First-principles data

When a neutral Te vacancy (next to 2 Cd and 2 Mg) in Mg2Cd3Se2Te3 (Imm2) (30-atom cell, from the pure elements) is calculated with AM05 (remark: doubtful: it includes the strain energy of another functional's geometry), the formation energy is 2.97 eV.
When Mn substituting for Ga (site 1 of 3) in Ga7Te10 (R32) (1 in 14) is calculated with DFT (LDA) (remark: doubtful: the moment doesn't fit the electron count, so bands are partly filled on this k-mesh), the theoretical largest E_g near the Fermi energy is 0.470 eV and the theoretical gap between the highest occupied and lowest unoccupied levels is 0.000 eV.
When a Rb dopant on a Ba site (Rb_Ba) (site 1 of 2) in CuPtBa2 (R3m) (1 in 14) is calculated with DFT-PBEsol, the density of states N(E) averaged over approximately E_F ± 0.4 eV is 0.707 states/eV per atom.
When a Be dopant on a Ni site (Be_Ni) in L12 Ni3Ge (1 in 24) is calculated with r²SCAN+rVV10 (remark: doubtful: it includes the strain energy of another functional's geometry), the substitution energy is -0.14 eV.
We ran DFT-PBEsol on a (010)-oriented Ca2RhGeSn surface (C2/m) (4.4 Å film) and found that its density of states N(E) averaged over approximately E_F ± 0.2 eV is 0.859 states/eV per atom.
When a sheet of ZrNCl is calculated with DFT-r2SCAN, the lattice parameter along the a axis is 3.542 Å, the b-axis length is 4.127 Å and the thickness d from the bottommost to the topmost atom is 5.653 Å.
We ran PET-OMAD-S (machine-learned potential) on a Sn dopant on a P site (Sn_P) (next to 1 La, 2 Sc and 3 Y) in ScY2LaP4 (P2/m) (1 in 16) and found that its substitution energy is 2.39 eV.
When an As dopant on a N site (As_N) (2-fold site) in PtRb2C4N4 (Imma) (1 in 16) is calculated with B1WC, the theoretical largest E_g near the Fermi energy is 3.355 eV and the theoretical gap between the highest occupied and lowest unoccupied levels is 3.355 eV.
When Au3Pt (P4/mmm) is calculated with DFT-HSE06, the theoretical bandgap energy is 0.00 eV.
When Bi2TeSe2 (Cm) is calculated with GFN1-xTB (tight binding), the shear modulus (VRH average) is 13.36 GPa, the modulus of elasticity (Hill average) is 36.57 GPa, the mixing energy relative to Bi2Te3 and Bi2Se3 in the R3m structure is -3.898 meV atom⁻¹ and the Poisson's ratio ν_H in the Hill approximation is 0.369.
When a Sn dopant on an In site (Sn_In) in InPO4 (I41/amd) (1 in 6) is calculated with BEEF-vdW, the theoretical largest E_g near the Fermi energy is 1.950 eV and the theoretical gap between the highest occupied and lowest unoccupied levels is 0.000 eV. Experiment gives undoped InPO4 (Cmcm) a band gap of 3.8 eV.
We ran DFT-HSE06 on a Ca dopant on a Sn site (Ca_Sn) in SnZnCu2Se4 (I-42m) (1 in 4) (remark: doubtful) and found that its theoretical largest E_g near the Fermi energy is 0.574 eV. Experiment gives undoped SnZnCu2Se4 (I-4) a band gap of 1.0 eV.
We ran DFT-HSE06 on Au substituting for Ru (site 4 of 6) in MoRu6Co3 (P3m1) (16.7% Au) and found that its density of states N(E) averaged over approximately E_F ± 0.4 eV is 0.531 states/eV per atom, its spin polarization around the Fermi energy is -18.98 %, its total spin magnetic moment of the cell is 7.995 μB and its largest on-site spin moment is 2.371 μB.
When a Si dopant on an Al site (Si_Al) (site 2 of 3) in Al3GaIn2As6 (P1) (1 in 12) is calculated with DFT-r2SCAN, the theoretical largest E_g near the Fermi energy is 0.989 eV and the theoretical gap between the highest occupied and lowest unoccupied levels is 0.000 eV.
When a neutral vacant Sr site (Va_Sr) in HfSrO3 (R-3) (30-atom cell) is calculated with DFT-r2SCAN, the largest on-site spin moment is 0.272 μB.
When Pd2PtHf (P4/mmm) is calculated with DFT-PBEsol (remark: doubtful: the average over energy may be far from the value at the Fermi level itself, and can even change the other way), the density of states N(E) averaged over approximately E_F ± 0.4 eV is 0.332 states/eV per atom.
We ran DFT-r2SCAN on Ba2NiCu (R3m) and found that its mean atomic volume is 34.3 Å^3/atom.
When Co4TaYB4 (P4/mmm) is calculated with DFT-r2SCAN, the density of states N(E) averaged over approximately E_F ± 0.4 eV is 0.474 states/eV per atom.
We ran DFT-HSE06 on neutral antisite Pt on the Al sublattice (Pt_Al) in Al3Cu2PtZr3 (P31m) (27-atom cell, from the pure elements) (remark: doubtful: it includes the strain energy of another functional's geometry) and found that its formation energy is 0.11 eV.
When MgLiKO2 (C2/m) is calculated with DFT-HSE06, the mean atomic volume is 13.0 Å^3/atom.
We ran DFT-r2SCAN on Co (P6/mmm) and found that its magnetization M is 1.76 Bohr magnetons per atom. Measurements on Co (P63/mmc) find a saturation moment per atom of 1.72 μB (extrapolated to 0 K).
We ran DFT-HSE06 on a (010)-oriented Tl3Fr2I5 surface (C2/m) (7.6 Å film) and found that its electron affinity (EA) is 1.88 eV.
When an Y dopant on a Ba site (Y_Ba) (site 3 of 4) in In3Ba7O2 (P2/m) (1 in 14) is calculated with PET-MAD-S 1.6 (machine-learned potential), the substitution energy is 0.04 eV.
We ran SevenNet-l3i5+D3(BJ) (machine-learned potential) on a (010)-oriented NiPt2Ti3Si3 surface (Imm2) (12.2 Å film) and found that its surface energy γ is 2.24 J/m2.
When an I dopant on a S site (I_S) (site 1 of 6) in In2Na2SiS6 (Cc) (1 in 24) is calculated with DFT-r2SCAN, the total spin magnetic moment of the cell is 1 μB and the largest on-site spin moment is 0.250 μB.
We ran AM05 on VTiNb2O8 (Cmmm) and found that its magnetization M is 0.22 Bohr magnetons per atom.
We ran DFT-r2SCAN on a (11-20)-oriented In2Rh4LaCa surface (P-6m2) (6.8 Å film) and found that its electron work function is 3.59 eV.
We ran DFT-HSE06 on the (11-20) surface of PtSbSe (P3m1) (7.8 Å film) and found that its theoretical bandgap energy is 0.00 eV.
We ran DFT-r2SCAN on VNbCu2O6 (R3) (remark: doubtful) and found that its conduction-band effective mass is 2.16 m_0.
We ran DFT-PBEsol on AlAuHf (P63/mmc) and found that its theoretical bandgap energy is 0.00 eV.
When the (100) surface of BaMnRhP2 (I-4m2) (3.9 Å film) is calculated with HISS (remark: doubtful: it includes the strain energy of another functional's geometry), the surface energy γ is 0.15 J/m2.
When a Be dopant on a Fe site (Be_Fe) in L12 FeNi3 (Pm-3m) (1 in 8) is calculated with r²SCAN-L, the density of states N(E) averaged over approximately E_F ± 0.4 eV is 0.727 states/eV per atom, the spin polarization around the Fermi energy is -57.89 %, the total spin magnetic moment of the cell is 35.05 μB and the largest on-site spin moment is 2.917 μB.